Simulation summary

We ran r2SCAN+D3(BJ) on C7H5NS5 (space group P-1) (-1.5% uniaxial strain along [100]) (remark: doubtful) and found that its m_h* (harmonic average over directions) is 1.706 m₀.
We ran rev-vdW-DF2 on Sn3Mo2SSe9 (space group P3m1) and found that its E_f is -0.31 eV per atom.
When Nb4VC3 (space group P63/mmc) (in the Nb4AlC3 lattice) is calculated with r²SCAN, the magnetic moment is 0.33 Bohr magnetons per atom.
When Nb3MoAl4 (space group Amm2) is calculated with SevenNet-0 (machine-learned potential), the cell volume per atom is 16.7 Å³ per atom.
We ran GGA-PBEsol on AlAu3O6 (space group P-1) (remark: doubtful: it relaxed to a cell whose proportions differ from the given one's by over 8%) and found that its cell volume per atom is 12.1 Å³ per atom.
When TaSeS (space group R3m) (15% unlike-species pairs, R3m ordering) is calculated with rev-vdW-DF2, the cell volume per atom is 20.6 Å³ per atom.
We ran r²SCAN on LuAlB2O6 (space group R-3) (+2.4% equibiaxial strain in (0001), other strain components zero) and found that its computed direct gap E_g,dir is 6.380 eV.
We ran r²SCAN on Cd5S4Se (space group R3m) (biaxially strained by +1% in the (0001) plane) and found that its ε_⊥ (normal to the (0001) plane) is -0.901 %.
We ran GGA-PBEsol on CePt (space group Cmcm) and found that its near-Fermi-level density of states (DOS, window half-width ≈ 0.2 eV) is 3.065 states/eV per atom, its Fermi-surface average of v_F is 1.268 10⁵ m/s, its spin polarisation of the electronic states near the Fermi level is 46.56 % and its largest local spin magnetic moment μ_spin is 0.343 μB.
When rhombohedral CrCl3 (space group R-3) is calculated with HSE, the magnetic moment is 0.75 Bohr magnetons per atom. In experiments on it, the saturation moment per atom is 0.72 μB (in a saturating field, magnetometry).
We ran HSEsol on MgNi5Sn (space group P4/mmm) (in the MgPd5Sn lattice) and found that its magnetic moment is 0.60 Bohr magnetons per atom.
When Ti4SnSiC2 (space group P-6m2) is calculated with GGA-PBEsol, the cell volume per atom is 13.6 Å³ per atom.
We ran GGA-PBEsol on AgP3O8 (space group C2/m) and found that its wavenumber of the lowest-lying optical phonon at the Brillouin zone centre (negative if imaginary) is -66.32 cm⁻¹, its orientationally averaged electronic relative permittivity ε_r,∞ is 2.970, its onset energy of strong light absorption (abs. coeff. 10/μm) is 5.899 eV, its optical reflectivity at a wavelength of 589 nm is 7.950 %, its refractive index at a wavelength of 589 nm is 1.785 and its optical extinction coefficient at a wavelength of 589 nm is 0.000.
When OsP6O12 (space group R-3) is calculated with HSE06+D3(BJ), the computed band gap E_g is 0.00 eV.
We ran BEEF-vdW on C5RuSe5 (space group C2/c) (at a pressure of 2 GPa) and found that its m_h* (harmonic average over directions) is 0.966 m₀.
We ran GGA-PBEsol on AuAgCl6 (space group P312) (+1.5% biaxial strain in the (0001) plane) (remark: doubtful: the gap is so narrow that the bands may be crossed or inverted) and found that its computed direct gap E_g,dir is 0.184 eV.
When K2HgSiSSe3 (space group Cm) is calculated with MACE-MPA-0 (machine-learned potential), the cell volume per atom is 30.5 Å³ per atom.
We ran r²SCAN on PtPdHgIn (space group Pmmm) (at a pressure of 8 GPa) and found that its a-axis lattice constant is 3.756 Å, its b is 4.211 Å, its unit-cell edge length c is 4.251 Å, its calculated density is 15.24 g/cc, its average nearest-neighbor distance ⟨d_NN⟩ is 2.821 Å and its min. Pt–1NN distance is 2.821 Å.
When ZrSi4C5 (space group P3m1) is calculated with GGA-PBEsol, the computed band gap E_g is 1.02 eV.
We ran DD-PBE0 on Cs2Ag2HfSe4 (space group C222) and found that its computed direct gap E_g,dir is 3.548 eV.
When Cd5Cu (space group Cmmm) is calculated with PET-OMAD-S (machine-learned potential), the wavenumber of the lowest-lying optical phonon at the Brillouin zone centre (negative if imaginary) is 62.34 cm⁻¹.
We ran r²SCAN on Ni8CuAu3 (space group P-6m2) and found that its calculated density is 12.19 g/cc, its average nearest-neighbor distance ⟨d_NN⟩ is 2.420 Å, its a-axis lattice constant is 4.205 Å, its unit-cell edge length c is 9.999 Å and its avg. NN distance at the Cu site (11 neighbors) is 2.566 Å.
When HfSnPt2S8 (space group P2/m) is calculated with HSE06@PBE, the computed band gap E_g is 1.55 eV.
We ran r2SCAN+D3(BJ) on C14H16N2Se6 (space group P-1) (at 4 GPa) and found that its electron effective mass is 1.42 m₀.